First-principles data

At the DFT-r2SCAN level, MnFe₂Co₃ [#123] shows a density of 8.27 g/cm³, an energy above competing phases of 2 meV/atom, a cohesive energy of 4.67 eV/atom and a states at Fermi level of 0.14 per eV per atom.

At the derived from G0W0 from HSE06 level, Cs₂Pb₂O₃ [#199] shows a widening of HSE06's gap by G0W0 of 0.91 eV.

Measurements on La2WO6 (Pmn21) find a volume of 15.04 Å³/atom (298 K, diffraction). According to PBE0, La₂WO₆ [#121] has a volume of 16.6 Å³ per atom.

According to r²SCAN+D4, C12N2Br2F8 [P21/c] has a density of 2.50 g/cm³ and an energy above competing phases of 356 meV/atom.

According to DFT-r2SCAN, AgNiCo3O8 [R-3m] has a calculated band gap of 0.00 eV.

In experiments on In2O3 (R-3c), the formation enthalpy is -925.92 kJ/mol (α, 298 K). According to DFT-r2SCAN, corundum-type indium sesquioxide has a formation energy of -1.83 eV per atom.

At the r²SCAN+U level, Ce₈Gd₂O₁₉ [#115] shows a largest atomic moment of 6.81 μB, a magnetisation of 0.00 T and a lead of parallel spins over the best other order of -2 meV per magnetic atom.

At the DFT-HSE06 level, C₁₆H₁₅N₃ [#2] shows a calculated least direct gap of 3.07 eV.

According to r²SCAN+rVV10, LiAl₂Te₃I [#28] has a formation energy of -0.74 eV per atom.

According to DFT-r2SCAN, ScHf₄NbSi₄(012) [#6] has a surface energy of 2.06 J/m².

At the DFT-r2SCAN level, Sr₂SiO₃Cl₂ [#87] shows a formation energy of -3.13 eV per atom.

According to DFT-r2SCAN, LaPt₂Si(131) [#63] has a work function of 3.71 eV.

According to DFT-r2SCAN, TiTa₂B₂ [#127] has a bulk modulus of 247 GPa.

According to DFT-HSE06, cobalt(II) tellurite [#62] has a calculated least direct gap of 3.86 eV and a density of 6.44 g/cm³.

According to DFT-r2SCAN, Ba₂Sb₂O₇ [#74] has a bulk modulus of 139 GPa.

At the DFT-HSE06 level, SiAs4Te7 [P-3m1] shows a calculated least direct gap of 0.32 eV and a calculated band gap with spin-orbit coupling of 0.00 eV.

At the DFT-r2SCAN level, CaMn₆GaGe₅(10-10) [#187] shows a surface energy of 1.08 J/m².

At the DFT-r2SCAN level, W₂B₃ [#44] shows a volume of 9.7 Å³ per atom.

According to DFT-r2SCAN, YRhGe [#62] has a shear modulus of 61 GPa and a Young's modulus of 157 GPa.

At the HSE06 fit to orders level, CaV₂O(PO₄)₂ [#62] (transition: Curie) shows a mean-field Curie temperature by the fit to orders in HSE06 of 68 K, a Curie-Weiss temperature by the fit to orders in HSE06 of 67 K and a magnon bandwidth by the fit to orders in HSE06 of 32 meV.

At the r²SCAN+rVV10 level, Bi₂ClF₅ [#71] shows a formation energy of -2.41 eV per atom.

At the DFT-r2SCAN level, HfWO4 [Cmmm] shows a formation energy of -2.78 eV per atom.

At the DFT-HSE06 level, CdAsP [#24] shows a volume of 23.9 Å³ per atom.

At the DFT-HSE06 level, Na2CrF4 [P21/c] shows a calculated least direct gap of 3.82 eV, a density of 3.16 g/cm³ and an energy above competing phases of 27 meV/atom.

According to Boltzmann equation in PET-OMat, on a structure that the potential relaxed and DFT didn't, Ti5Sn [Cmmm] (temperature: 300) (remark: without scattering by electrons or spins; metallic, and in good metals electrons carry most of the heat; the lattice part leaves out scattering by electrons, so may be too high) has a mean lattice thermal conductivity at 300 K by the Boltzmann equation in a learned potential of 5.70 W/(m K), a lattice thermal conductivity in its best direction at 300 K by the Boltzmann equation in a learned potential of 6.90 W/(m K), a lattice thermal conductivity in its worst direction at 300 K by the Boltzmann equation in a learned potential of 3.49 W/(m K), a ratio of the best direction's lattice thermal conductivity to the worst's at 300 K by the Boltzmann equation in a learned potential of 1.98, a mean lattice thermal conductivity with one isotope of each element at 300 K by the Boltzmann equation in a learned potential of 5.82 W/(m K) and a lattice thermal conductivity along a at 300 K by the Boltzmann equation in a learned potential of 6.69 W/(m K).

At the the RPA on formation and cohesion (on r²SCAN's orbitals) level, L12 TaRh₃ shows a cohesive energy by the RPA of 6.87 eV per atom and a formation energy by the RPA of -0.618 eV per atom.

At the r²SCAN+rVV10 level, Ca₂P₂S₆ [#14] shows a volume of 21.7 Å³ per atom.

According to DFT-r2SCAN, MoRu₂ [#12] has a resistivity times mean free path of 8.1 10⁻¹⁶ Ω m², a resistivity times mean free path, along the best axis of 6.4 10⁻¹⁶ Ω m², a resistivity times mean free path, along the worst axis of 10.3 10⁻¹⁶ Ω m² and a spin polarisation of the current, negative for the minority spin of 0.00 %.

At the r²SCAN+U level, KNiSbO₄ [#8] shows a density of 4.66 g/cm³ and an energy above competing phases of 38 meV/atom.

In experiments on W5Si3 (I4/mcm), the formation enthalpy is -188 kJ/mol (298 K). At the the RPA on formation and cohesion (on r²SCAN's orbitals) level, W5Si3 [I4/mcm] shows a cohesive energy by the RPA of 7.07 eV per atom and a formation energy by the RPA of -0.125 eV per atom.

At the DFT-r2SCAN level, NiAs-type scandium monotelluride(10-12) shows a surface energy of 0.72 J/m².

According to DFT-HSE06, Sr2P2Se6 [P21/c] has a calculated least direct gap of 3.23 eV, a density of 4.29 g/cm³ and an energy above competing phases of -137 meV/atom.